First-principles data

PBEsol with its own U and V predicts that Ti4O7 in P-1, triclinic (structure from r2SCAN with a Hubbard U correction) has a spin moment per Ti atom of 0.70 μB.
DFT-r2SCAN predicts that CdI2-type TiCl2 in P-3m1 has a spin moment per Ti atom of 1.44 μB.
DFT-PBEsol gives TiAu2 in I4/mmm, tetragonal a spin moment per Ti atom of 0.36 μB.
BLYP predicts that TiMn2 Laves phase has a spin moment per Ti atom of 0.06 μB and a spin moment per Mn atom of 0.56 μB.
RPBE gives Ti5Ge3 in P6_3/mcm, hexagonal a spin moment per Ti atom of 0.00 μB.
MS2 gives TiNi austenite a spin moment per Ti atom of 0.00 μB and a spin moment per Ni atom of 0.59 μB.
PBE+D3 predicts that rhombohedral TiF3 has a spin moment per Ti atom of 0.72 μB.
SCAN predicts that A15 Ti3Ir has a spin moment per Ti atom of 0.36 μB.
SCAN gives β-Ti3Au in Pm-3n a spin moment per Ti atom of 0.00 μB.
BEEF-vdW predicts that spinel LiTi2O4 in Fd-3m, cubic has a spin moment per Ti atom of 0.00 μB.
BLYP gives Ti4Ni2O in Fd-3m a spin moment per Ti atom of 0.15 μB and a spin moment per Ni atom of 0.08 μB.
rVV10 predicts that Ti2Ga in P6_3/mmc, hexagonal has a spin moment per Ti atom of 0.00 μB.
LAK predicts that perovskite YTiO3 in Pnma has a spin moment per Ti atom of 0.67 μB. Measurements on it find an ordered moment of 0.753 μB (for Ti, the component along the 7.6 Å axis, at 2 K, by neutron diffraction, on a powder).
vdW-DF-cx predicts that TiFe in Pm-3m, cubic has a spin moment per Ti atom of 0.00 μB and a spin moment per Fe atom of 0.00 μB.
SCAN gives corundum-type Ti2O3 a spin moment per Ti atom of 0.00 μB.
OFR2 predicts that Ti5Si3 in P63/mcm has a spin moment per Ti atom of 0.00 μB.
DFT (LDA) gives L10 TiRh a spin moment per Ti atom of 0.00 μB.
revPBE+D3 gives half-Heusler TiNiSb a spin moment per Ti atom of 0.00 μB.
HSE06+D3 predicts that C14 TiCr2 has a spin moment per Ti atom of 0.29 μB and a spin moment per Cr atom of 1.58 μB.
HSE06+D3 gives TiOCl in Pmmn, orthorhombic a spin moment per Ti atom of 0.67 μB.
PBE0 predicts that half-Heusler TiCoSn has a spin moment per Ti atom of 0.63 μB and a spin moment per Co atom of 1.80 μB.
HSE06+D3 gives half-Heusler TiCoSb in F-43m, cubic a spin moment per Ti atom of 0.00 μB and a spin moment per Co atom of 0.00 μB.
revPBE gives B2 TiCo in Pm-3m a spin moment per Ti atom of 0.07 μB and a spin moment per Co atom of 1.04 μB.
revTPSS predicts that Na2Ti2Sb2O in I4/mmm has a spin moment per Ti atom of 0.14 μB.
rev-vdW-DF2 gives TiBr2 in P-3m1, trigonal a spin moment per Ti atom of 1.26 μB.
r2SCAN+D4 predicts that gamma-TiAl in P4/mmm has a spin moment per Ti atom of 0.32 μB.
MS2 predicts that B19 TiPt in Pmma, orthorhombic has a spin moment per Ti atom of 0.00 μB.
r2SCAN+D4 predicts that Heusler Pd2TiIn has a spin moment per Ti atom of 0.00 μB.
optB88-vdW gives B19 TiPd in Pmma, orthorhombic a spin moment per Ti atom of 0.00 μB.